Computed values

## hcp gold [P63/mmc, no. 194], -0.5% biaxial strain in the (11-20) plane
DFT (PBE) results
atomic volume: 18.0 Å³/atom
measured: unstrained Au (P63/mmc): volume = 17.77 Å³/atom (diffraction)

## Mg3Zn2CdTe6 [P31m, no. 157]
MACE-MPA-0 (machine-learned potential) results
atomic volume: 33.4 Å³/atom

## bismuth trioxide (Bi2O3) [P-3m1, no. 164], at 4.5 GPa
DFT (PBE) results
atomic volume: 15.2 Å³/atom
measured: Bi2O3 (P-421c) at ambient pressure: volume = 16.91 Å³/atom (diffraction)

## BiPb2NbO6 [Pmm2, no. 25]
r2SCAN meta-GGA results
atomic volume: 16.9 Å³/atom

## InAlN2 [Pmn21], at 1.5 GPa
MACE-MPA-0 (machine-learned potential) results
atomic volume: 12.9 Å³/atom

## LuGaO3 [P63/mmc, no. 194], +1% biaxial strain in the (0001) plane
DFT (PBE) results
atomic volume: 12.6 Å³/atom

## Mo3VS7Se [Cm, no. 8], at 6 GPa
PBE+D3(BJ) results
atomic volume: 15.9 Å³/atom

## BiNbTe2 [P-3m1]
MACE-MPA-0 (machine-learned potential) results
atomic volume: 26.7 Å³/atom

## CsNaClI [R3m]
PET-OMAD-S (machine-learned potential) results
atomic volume: 36.4 Å³/atom

## zinc-blende gallium(III) arsenide [F-43m, no. 216]
optB88-vdW results
atomic volume: 23.6 Å³/atom
measured: volume = 22.59 Å³/atom (diffraction)

## Cu3TaTe3Se [R3m], +2.4% biaxial strain in the (10-10) plane
PET-OMat-S+D3(BJ) (machine-learned potential) results
atomic volume: 24.7 Å³/atom

## SrMn2BiO6 [I4mm, no. 107]
r2SCAN meta-GGA results
atomic volume: 11.6 Å³/atom

## PrCoB4 [Pbam, no. 55]
DFT (PBE) results
atomic volume: 10.3 Å³/atom

## CoCu [R-3m, no. 166], +0.75% uniaxial strain along [11-20]
MACE-MPA-0 (machine-learned potential) results
atomic volume: 11.5 Å³/atom

## Ga4Al2P3As3 [P3m1], -1% uniaxial strain along [11-20]
r2SCAN meta-GGA results
atomic volume: 21.4 Å³/atom

## bismuth selenobromide (BiSeBr) [Pnma, no. 62], -0.8% uniaxial strain along [100]
PET-OMat-S+D3(BJ) (machine-learned potential) results
atomic volume: 29.2 Å³/atom